Calculated properties

We ran PBEsol on CdSnS2 (cadmium tin sulfide) (P4/mmm) and found that its crystallographic density Dx is 5.682 g/cm³, its average nearest-neighbor distance is 2.779 Å, its lattice constant a is 3.940 Å, its cell parameter along the c axis is 5.559 Å and its mean bond length between the Cd site and its 6 nearest neighbours is 2.784 Å.
We ran HSEsol on a sheet of CrAsSe4 (+1.5% biaxial strain in its plane) (remark: doubtful: the k-mesh, or the interpolation on it, may be too coarse) and found that its net spin moment is 0.4 μB/atom.
We ran MACE-MPA-0 (machine-learned potential) on Pt2RuNiSi4 (platinum ruthenium nickel silicide) (Pm) and found that its bulk modulus B is 180 GPa.
When Ruddlesden-Popper Sr2ZrO4 (P = 8 GPa) is calculated with PET-MAD-S 1.6 (machine-learned potential), the volume per atom is 15 Å³/atom.
We ran SCAN on Nb2S3Se (Pm) and found that its density of states within about 0.2 eV of the Fermi energy is 0.758 states/eV per atom.
When Zr2NiZnAl2 (C2/m) (-3% biaxial strain in the (001) plane) is calculated with r2SCAN, the density of states within about 0.2 eV of the Fermi energy is 0.585 states/eV per atom.
When BST50 (Cm) (+3% shear, axes [100] and [010]) is calculated with optB86b-vdW, the calculated direct band gap is 2.326 eV. When BaSrTi2O6 (alloy, Pm-3m) is measured, the smallest direct gap is 3.96 eV (film, optical transmittance).
When Bi2Sb2Se3Te3 (Cm) (P = 4.5 GPa) is calculated with PET-MAD-S 1.6+D3(BJ) (machine-learned potential) (remark: without LO-TO splitting), the highest phonon wavenumber at q = 0 (without LO–TO splitting) is 201 cm⁻¹.